Calculated properties

When SrHfZn$_{3}$CdSb$_{4}$ [Pm] is calculated with PBEsol, the mean atomic volume is 24.0 A^3/atom.
We ran PBE on ordered Ga$_{0.5}$Al$_{0.5}$P [R3m] and found that its mean atomic volume is 20.9 A^3/atom.
We ran PBE+D3(BJ) on W$_{3}$MoS$_{6}$Se$_{2}$ [Cm] and found that its mean atomic volume is 17.9 A^3/atom.
When ordered PbSe$_{0.2}$Te$_{0.8}$ [I4/mmm] is calculated with PET-MAD-S 1.6 (machine-learned potential), the mean atomic volume is 34.1 A^3/atom.
We ran PET-MAD-S 1.6+D3(BJ) (machine-learned potential) on ordered Sc$_{0.6}$Al$_{0.4}$N [I4/mmm] and found that its mean atomic volume is 10.1 A^3/atom.
We ran CHGNet 0.3.0 (machine-learned potential) on NaSi$_{2}$N$_{3}$ [Cmc2$_{1}$] and found that its mean atomic volume is 10.8 A^3/atom. Measurements on it find a volume of 10.59 Å³/atom (293 K, diffraction).
When InGa2PAs2 [Cm] is calculated with PBEsol, the mean atomic volume is 23.5 A^3/atom.
We ran SevenNet-0 (machine-learned potential) on Pb$_{2}$ZrTiO$_{6}$ [Imm2] and found that its mean atomic volume is 14.0 A^3/atom.
When WMoTe4 [Pm] is calculated with PBE+D3(BJ), the mean atomic volume is 24.5 A^3/atom.
We ran PBE on ordered Si$_{1.5}$Ge$_{0.5}$C [I$\bar{4}$m2] and found that its mean atomic volume is 13.4 A^3/atom.
We ran MACE-MPA-0 (machine-learned potential) on Li2TaNbO6 [C2] and found that its mean atomic volume is 12.6 A^3/atom.
When LaCu$_{2}$Ni$_{3}$ [P6/mmm] is calculated with optB86b-vdW, the mean atomic volume is 14.5 A^3/atom.
We ran vdW-DF on CrCl$_{3}$ [C2/m] and found that its mean atomic volume is 24.2 A^3/atom. When CrCl3 (P3212) is measured, the volume is 22.60 Å³/atom (diffraction).
We ran r2SCAN on CaMgSe$_{2}$ [P4/mmm] and found that its mean atomic volume is 23.6 A^3/atom.
When SbSI [Pnma] is calculated with PBE+D3(BJ), the mean atomic volume is 28.8 A^3/atom. As measured, SbSI (Pnma) has a volume of 29.73 Å³/atom (diffraction).
We ran PBEsol on cubic GaAs and found that its mean atomic volume is 23.0 A^3/atom. In experiments on GaAs (F-43m), the volume is 22.59 Å³/atom (diffraction).
When Sc$_{4}$AlInN$_{6}$ [Cmmm] is calculated with PBE, the mean atomic volume is 11.3 A^3/atom.
When CSi$_{5}$ [C2/m] is calculated with LDA, the mean atomic volume is 15.8 A^3/atom.
When MnNi4 [I4/mmm] is calculated with PET-OMat-S (machine-learned potential), the mean atomic volume is 10.8 A^3/atom.
When CaTi$_{2}$O$_{4}$ [Cmcm] is calculated with PBE, the mean atomic volume is 10.9 A^3/atom. Experimentally, CaTi2O4 (Cmcm) has a volume of 10.87 Å³/atom (diffraction).
When TiGe2O6 [C2] is calculated with PBE, the mean atomic volume is 16.0 A^3/atom.
We ran r2SCAN on zinc-blende GaP [F$\bar{4}$3m] and found that its mean atomic volume is 20.3 A^3/atom. When it is measured, the volume is 20.24 Å³/atom (diffraction).
We ran PBE+D3(BJ) on TiSnSe$_{4}$ [P2/m] and found that its mean atomic volume is 23.2 A^3/atom.
When PbSb2O6-type SrSb$_{2}$O$_{6}$ is calculated with r2SCAN, the mean atomic volume is 14.5 A^3/atom. Experimentally, it has a volume of 14.35 Å³/atom (294 K, diffraction).
When 1T'-MoTe$_{2}$ is calculated with PBE+D3(BJ), the mean atomic volume is 24.0 A^3/atom. In the lab, MoTe2 (P63/mmc) shows a volume of 24.96 Å³/atom (diffraction).
When Zr2Hf4C5N [C2] is calculated with MACE-MPA-0 (machine-learned potential), the mean atomic volume is 12.6 A^3/atom.
We ran GFN1-xTB (tight binding) on ordered Al$_{0.25}$Ga$_{0.75}$As [P$\bar{4}$m2] and found that its mean atomic volume is 23.4 A^3/atom.
We ran r2SCAN on GeScBiTe$_{4}$ [I$\bar{4}$m2] and found that its mean atomic volume is 31.8 A^3/atom.
When Zn4Te3S [P-43m] is calculated with PBEsol, the mean atomic volume is 25.6 A^3/atom.
We ran MACE-MPA-0 (machine-learned potential) on W5Mo2 [Fmmm] and found that its mean atomic volume is 15.9 A^3/atom.
We ran PET-OMat-S (machine-learned potential) on Ba$_{2}$CoMnO$_{5}$ [P4/mmm] and found that its mean atomic volume is 14.5 A^3/atom.
We ran PET-OMAD-S (machine-learned potential) on Zn$_{4}$SnGeSi$_{2}$N$_{8}$ [P1] and found that its mean atomic volume is 11.3 A^3/atom.